Calculated properties

Compound  Symmetry  Case  Functional  Remark  Volume [Å³/atom]  lab value
Y₂IrPdC  P4/mmm  -  DFT (r2SCAN)  -  19  -
Hf₂MoAu  P4/mmm  -  vdW-DF3-opt2  -  18  -
Mg₂Mn₂S₃Se  R3m  -  r2SCAN+rVV10  not the ground state  23  -
K₃InI₄  I4/mmm  +3% uniaxial strain along [100]  DFT-LDA  -  40  -
NaLiBe₂Sb₂  P3̄m1  -  PET-OMat-S (machine-learned potential)  -  20  -
TiTaN  P4/nmm  -  mBEEF  -  12  -
Be₂F₃I  Cm  -  PET-MAD-S 1.6+D3(BJ) (machine-learned potential)  -  19  -
PtAuAgZn  P4mm  -  DFT (r2SCAN)  -  16  -
Co₄As₄SeS₃  R3  -  DFT (r2SCAN)  -  15  -
CrB-type TaB  -  +0.75% uniaxial strain along [001]  DFT (r2SCAN)  -  11  unstrained TaB (Cmcm): volume = 11.21 Å³/atom (diffraction)
AgGaCl3Br  P1  +1% uniaxial strain along [100]  DFT (r2SCAN)  -  30  -
Rh₂AgIn₃  P4/mmm  -  AM05  -  17  -
YPdIn  P6̄2m  -  DFT (PBEsol)  -  21  -
LaAgNiZn  R3m  -  HSE12s  -  21  -
Bi₂CrAlO₆  R3  -  hybrid DFT (HSE06)  -  12  -
RbKZn₂As₂  P3̄m1  -  hybrid DFT (HSE06)  -  28  -